DFT results

When Nb3Rh (Pm-3n) is measured, a = 5.115 Å (A15). With PBE, we obtain for Nb3Rh (space group Pm-3n) a length of lattice vector a of 5.159 Å.

Experiment gives MoTe2 (P21/m) a = 6.339, b = 3.466, c = 13.844 Å (1T' monoclinic, X-ray diffraction, on the paper's own axes) and a density of 7.67 g/cm³ (β, monoclinic). With PBE+D3(BJ), we obtain for 1T'-MoTe2 a length of lattice vector a of 6.330 Å, a cell length b of 3.462 Å, a c-axis lattice parameter of 13.20 Å, a D_calc of 8.085 g/cm³, a mean distance to the closest neighbouring atom of 2.722 Å and an angle between the a and c axes of the conventional cell of 94.13 degrees.